Calculated properties

At the linear response in PBEsol level, BaSr2 [Immm] shows an electron-phonon coupling parameter λel-ph of 0.11.

According to r2SCAN+rVV10, monoclinic Br1 Cl1 Nb1 O1 [C2] has a mass density of 4.35 g/cm³ and a cohesive energy (E_coh) of 5.06 eV atom⁻¹.

At the PBEsol with the coupling to phonons level, orthorhombic K1 Tl2 [Imma] shows a Sommerfeld constant γ of 10.34 mJ/(mol K²).

According to r²SCAN, CaMgHf2N4 [R-3m] (remark: without LO-TO splitting) has a highest optical phonon frequency at Γ of 668 cm^-1.

At the r²SCAN level, NaHfF5 [C2/c] shows a net spin moment of 0.00 μ_B/atom.

According to r2SCAN+rVV10, orthorhombic I4 Sr1 Zn1 [I222] has a mean atomic volume of 38.8 Å³/atom.

According to r2SCAN+rVV10, monoclinic Li1 S2 Sb1 [C2/c] (remark: without LO-TO splitting) has a highest optical phonon frequency at Γ of 286 cm^-1.

At the r2SCAN+D4 level, trigonal F6 Hg3 Se2 Si1 [P-3m1] shows a net spin moment of 0.00 μ_B/atom.

According to PBEsol, orthorhombic Hf1 O1 Ti2 [Cmmm] has a mean atomic volume of 14.2 Å³/atom.

At the perturbation theory for the dielectric response (r2SCAN) level, wurtzite magnesium selenide shows an ε∞ (polaron model input) of 4.24.

According to r²SCAN, cubic B1 Co3 Sc1 [Pm-3m] has a formation energy of -0.27 eV atom⁻¹.

At the r2SCAN+rVV10 level, rhombohedral LiInSe2 (LISe) [R-3m] shows a lowest zone-centre optical mode frequency of 85 cm^-1 and a highest phonon frequency at Γ with the non-analytical term correction of 332 cm^-1.

According to r2SCAN+rVV10, monoclinic aluminium niobate [C2/m] has a formation energy of -3.13 eV atom⁻¹.

At the r2SCAN+rVV10 level, cubic Ge1 K4 Se4 [P-43n] shows a low-frequency dielectric constant of 6.5.

At the HSE06 level, monoclinic H1 Na1 O2 [Cm] shows a theoretical band-gap energy of 4.74 eV.

At the r²SCAN level, orthorhombic Ba1 Cu1 Sb1 Se3 [Ama2] shows a mean atomic volume of 26.4 Å³/atom.

At the at 0 K, r2SCAN level, orthorhombic Li1 N3 Si2 [Cmc2_1] shows a largest clamped electro-optic coefficient of 0.74 pm/V, a largest n³r at constant strain of 6.1 pm/V and a maximum ratio of clamped n³r to the dielectric constant in the field direction of 0.64 pm/V.

According to r²SCAN, hexagonal As1 Ge2 Hf3 Mo3 [P-6] (remark: the magnetic order is undecided) has a net spin moment of 0.12 μ_B/atom.

According to a calculation of effective masses (r2SCAN on HSE06's structure, without spin-orbit coupling), tetragonal Ge1 O4 Si1 [P-42_1m] has a lowest hole effective mass in any crystal direction of 1.19 m_e, a hole effective mass in the heaviest direction of 1.98 m_e, a separation ΔE between the top valence band and the next lower band at the hole band edge of 0.86 eV, a minimum energy separation to the next conduction band for states near the CBM of 1.93 eV and a closest approach in energy of the top valence band to the next lower band around the VBM of 0.77 eV.

At the r2SCAN+rVV10 level, WC-type zirconium monotelluride shows a mean atomic volume of 24.1 Å³/atom. Measurements on it find a volume of 23.68 Å³/atom (diffraction).

According to HSE06, rhombohedral Ge1 O6 Te1 Tl2 [R3] has a net spin moment of 0.00 μ_B/atom.

According to HSE06, rhombohedral Ge7 Sb2 Se10 [R-3m] has a theoretical minimum direct band gap of 0.31 eV.

According to optB86b-vdW, orthorhombic Cu1 H2 N1 [Cmcm] has a mean atomic volume of 10.6 Å³/atom.

According to a learned potential, quasi-harmonic to first order, on a structure that the potential relaxed and DFT didn't, rhombohedral Mn1 Ni1 O2 [R-3m] has an average linear thermal expansion coefficient at room temperature (machine-learning potential) of 10.4 ×10⁻⁶ K⁻¹, a linear thermal expansivity α averaged over 300–1000 K with a machine-learned force field of 11.9 ×10⁻⁶ K⁻¹, a Grüneisen γ (300 K, ML potential) of 1.64, a thermal pressure coefficient at room temperature from a machine-learning potential of 5.69 MPa/K, an axial thermal expansivity along a at room temperature using a machine-learned force field of 10.2 ×10⁻⁶ K⁻¹ and a linear thermal expansion coefficient along the b axis at room temperature from a machine-learned potential of 10.2 ×10⁻⁶ K⁻¹.

At the r2SCAN+rVV10 level, tetragonal I1 Mg2 Sb1 [I-42d] shows a formation energy of -0.62 eV atom⁻¹.

At the r2SCAN+D4 with independent particles and HSE06's gap level, monoclinic Te3Cl2 (tritellurium dichloride) [P2_1/c] shows a polarization-dependent absorption edge shift of 0.10 eV.

According to r²SCAN, orthorhombic Ca2 Cu1 Pd2 [Immm] has a theoretical band-gap energy of 0.00 eV.

According to HSE06, cubic Br6 K1 V1 [Pa-3] has a theoretical minimum direct band gap of 1.38 eV.

At the r²SCAN level, orthorhombic As2 Mo1 Se2 W1 [Amm2] shows a theoretical minimum direct band gap of 0.81 eV.

According to r2SCAN+rVV10, orthorhombic Li2 Mg1 Sn1 Te4 [Pmn2_1] has a theoretical minimum direct band gap of 1.52 eV.

According to HSE06, orthorhombic Ag1 Au1 S1 [Cmcm] has a theoretical band-gap energy of 1.21 eV.

According to r²SCAN, LiSb3O4Br2 [Amm2] has a mean atomic volume of 17.6 Å³/atom.